Computed values

| formula | space group | system | theory | remark | result | measured |
|---|---|---|---|---|---|---|
| AgSi4 | No. 69 | - | GGA-PBEsol | - | V/N 17.3 Å^3/atom | - |
| Al2Ga3P5 | No. 119 | - | WC | - | average electron effective mass 0.31 m_e | - |
| Ni2PtPdO4 | No. 12 | -1.2% biaxial strain in the (100) plane | GGA-PBE | - | theoretical band gap 0.00 eV | - |
| Sn3Ni12Sb | No. 25 | - | GGA-PBEsol | - | D(E) averaged from about 0.4 eV below to about 0.4 eV above EF 0.830 states/eV per atom | - |
| HfO2 | No. 137 | at 20 GPa | r2SCAN meta-GGA | - | V/N 10.1 Å^3/atom | HfO2 (P21/c) at ambient pressure: volume = 11.53 Å³/atom (diffraction) |
| Al4PAs3 | I-42m | - | GGA-PBE | - | direction-averaged hole mass mh (harmonic mean) 0.257 m_e | - |
| Mg10GeBi | No. 5 | at 4.5 GPa | PBE+D3(BJ) | - | D(E) averaged from about 0.4 eV below to about 0.4 eV above EF 0.425 states/eV per atom | - |
| AlGa5In2P8 | No. 156 | +3% uniaxial strain along [1-100] | GGA-PBEsol | - | V/N 21.8 Å^3/atom | - |
| SnMgLi2 | No. 225 | - | GGA-PBE | - | E_f -0.34 eV per atom | - |
| V3Se4 | No. 12 | - | PW91 | - | theoretical band gap 0.00 eV | - |
| Sn2LaKO6 | No. 123 | +1% biaxial strain in the (110) plane | DFT-LDA | - | unit-cell edge length a 4.013 angstrom; length of lattice vector c 8.186 angstrom; theoretical density 6.443 g cm⁻³; average nearest-neighbor distance 2.172 angstrom; shortest K–neighbor distance in the first coordination shell 2.812 angstrom; distance from K to its farthest first-shell neighbor 3.071 angstrom | - |
| Ni6Ir2GeSi7 | No. 6 | +1% biaxial strain in the (001) plane | r2SCAN meta-GGA | - | unit-cell edge length a 5.249 angstrom; cell length b 3.447 angstrom; length of lattice vector c 11.41 angstrom; theoretical density 8.094 g cm⁻³; average nearest-neighbor distance 2.315 angstrom; shortest Ir–neighbor distance in the first coordination shell 2.337 angstrom | - |
| Si2CO6 | C2 | - | DFT-LDA | - | shortest Si–neighbor distance in the first coordination shell 1.604 angstrom; distance from Si to its farthest first-shell neighbor 1.639 angstrom | - |
| CdZnNb2O7 | C2 | - | MACE-MPA-0+D3(BJ) (machine-learned potential) | without LO-TO splitting | highest phonon wavenumber at q = 0 (without LO–TO splitting) 782 1/cm | - |
| HfSrO3 | No. 127 | - | PET-OMAD-S (machine-learned potential) | without LO-TO splitting | highest phonon wavenumber at q = 0 (without LO–TO splitting) 777 1/cm | - |
| α-Co | No. 194 | - | GGA-PBE | - | net spin moment 1.58 μB per atom | saturation moment per atom = 1.72 μB (bulk) |
| BaPbSn2O6 | P4/mmm | - | GLLB-SC | doubtful | direction-averaged hole mass mh (harmonic mean) 1.708 m_e | - |
| AlGaIn2N4 | No. 6 | - | r2SCAN meta-GGA | - | theoretical min. direct gap 1.172 eV | - |
| MgIn3 | Pm-3m | - | GGA-PBE | - | D(E) averaged from about 0.2 eV below to about 0.2 eV above EF 0.414 states/eV per atom; mean Fermi speed 12.30 10⁵ m/s; directionally averaged bare plasma frequency 8.451 eV; ⟨ρλ⟩ (orientational average) 9.765 10⁻¹⁶ Ω m² | - |
| Ti2ZrSr3O9 | No. 164 | +2.25% shear strain between [11-20] and [0001] | GGA-PBEsol | - | energy difference ΔE with respect to the unstrained lattice 2.315 meV per atom; shearing stress 2.625 GPa | - |
| Zr2SrBaO6 | No. 38 | - | PET-MAD-S 1.6+D3(BJ) (machine-learned potential) | - | energy relative to the ordered Pmm2 structure -4.892 meV per atom | - |
| PdCo3Si4 | No. 146 | - | LDA (VWN) | - | D(E) averaged from about 0.2 eV below to about 0.2 eV above EF 0.430 states/eV per atom | - |
| MoTa3Co8 | P3m1 | - | EAM (force field) | - | V/N 13.0 Å^3/atom | - |
| ZrHfO4 | No. 115 | at 12 GPa | AM05 | - | V/N 10.4 Å^3/atom | - |
| AlSc6N7 | No. 166 | - | GGA-PBE | - | theoretical density 4.236 g cm⁻³; average nearest-neighbor distance 2.221 angstrom; unit-cell edge length a 3.154 angstrom; length of lattice vector c 53.90 angstrom; mean bond length between the Al site and its 6 nearest neighbours 2.145 angstrom | - |
| Zr3HfSe8 | No. 164 | +1.6% biaxial strain in the (0001) plane, other dimensions held | PET-OMat-S+D3(BJ) (machine-learned potential) | without LO-TO splitting | highest phonon wavenumber at q = 0 (without LO–TO splitting) 246 1/cm | - |
| smithsonite (ZnCO3) | No. 167 | at 5 GPa | GGA-PBEsol | - | wavenumber of the lowest-lying optical phonon at the Brillouin zone centre (negative if imaginary) 148.9 1/cm | - |
| RbCsBr8 | No. 7 | on the lattice of CsRbI8 | HSE06 hybrid DFT | - | theoretical band gap 3.21 eV | - |
| AlGa2In3P6 | No. 5 | - | GGA-PBEsol | - | V/N 22.7 Å^3/atom | - |
| Bi3Sb | No. 160 | +1.5% biaxial strain in the (0001) plane | MS2 | - | theoretical band gap 0.00 eV | - |
| Cu2AsBr | P3m1 | +1.5% uniaxial strain along [11-20] | PBE+D3(BJ) | - | D(E) averaged from about 0.2 eV below to about 0.2 eV above EF 0.344 states/eV per atom; mean Fermi speed 5.118 10⁵ m/s; energy difference ΔE with respect to the unstrained lattice 0.399 meV per atom; σ_uniaxial (tensile > 0) 0.325 GPa | - |
| Hf4Zr2C3N3 | Cm | -2.4% biaxial strain in the (010) plane | GGA-PBE | - | V/N 11.9 Å^3/atom | - |